1. L12 Fe3Ni [#221]: DFT (PBEsol) (remark: doubtful) magnetic moment per atom 1.88 μ_B/atom
2. La4Mn2FeCoSn4 [#121]: DFT (PBE) magnetic moment per atom 0.85 μ_B/atom
3. L12 Ni3Pd [Pm-3m]: WC magnetic moment per atom 0.62 μ_B/atom; vs measured: Ni0.75Pd0.25 (alloy, Fm-3m): saturation moment per atom = 0.59 μB
4. MoCrSi2 [P21]: DFT (PBE) magnetic moment per atom 0.26 μ_B/atom
5. Co3Ga [#194], (0001) slab, 4.0 Å thin film: DFT (r2SCAN) magnetic moment per atom 1.35 μ_B/atom
6. rhombohedral chromium(III) bromide, ultrathin sheet, 3-layer: DFT (LDA) magnetic moment per atom 0.75 μ_B/atom
7. Zr6MnTe2 [P-62m]: DFT (r2SCAN) magnetic moment per atom 0.28 μ_B/atom
8. LMP [#82], (100) slab, 12.1 Å thin film: DFT (PBEsol) magnetic moment per atom 0.71 μ_B/atom
9. Mn3Sn [#194]: DFT (PBEsol) magnetic moment per atom 1.25 μ_B/atom
10. PdNi [#59], (001) slab, 21.6 Å thin film: DFT (PBE) magnetic moment per atom 0.55 μ_B/atom
11. Ti2CrN3 [#71], (001) slab, 13.2 Å thin film: DFT (PBEsol) magnetic moment per atom 0.35 μ_B/atom
12. L10 NiPt: DFT (LDA) magnetic moment per atom 0.51 μ_B/atom; vs measured: Ni0.5Pt0.5 (alloy, Fm-3m): saturation moment per atom = 0.22 μB (average moment per atom)
13. Fe3Pt, (111) film, about 11 Å thick, with Mn for the outermost Fe: DFT (LDA) magnetic moment per atom 1.94 μ_B/atom
14. FeMo [#221]: DFT (LDA) magnetic moment per atom 0.91 μ_B/atom
15. CoPd3Ag5Sn3 [#156]: DFT (PBEsol) magnetic moment per atom 0.15 μ_B/atom
16. Cr2F3Cl3 [R3]: rev-vdW-DF2 magnetic moment per atom 0.75 μ_B/atom
17. 1T-chromium ditelluride, ultrathin sheet, 4-layer: revPBE magnetic moment per atom 0.81 μ_B/atom
18. Fe2CoNi [P4/mmm], (110) surface, 6.1 Å film: AM05 (remark: doubtful: the cell's symmetry or starting geometry may have kept it from a lower structure) magnetic moment per atom 2.00 μ_B/atom
19. Ni2Ag3, slab cut parallel to the (100) plane, thickness of about 8 Å, with substitution of the outermost Ag by Au: DFT (PBE) magnetic moment per atom 0.10 μ_B/atom
20. CuCrS2 [R3m], (11-20) surface, 6.9 Å film: DFT (PBEsol) magnetic moment per atom 0.75 μ_B/atom
21. iron, slab cut parallel to the (111) plane, thickness of about 8 Å, with substitution of the outermost Fe by Co: DFT (PBE) magnetic moment per atom 1.64 μ_B/atom
22. chromium diselenide, ultrathin sheet: hybrid DFT (HSE06) magnetic moment per atom 0.81 μ_B/atom
23. Fe5Co4Ni [P4/mmm], (110) surface, 5.9 Å film: WC magnetic moment per atom 2.19 μ_B/atom
24. YN, (001) film, about 7 Å thick, with Gd for the outermost Y: HSE03 magnetic moment per atom 2.33 μ_B/atom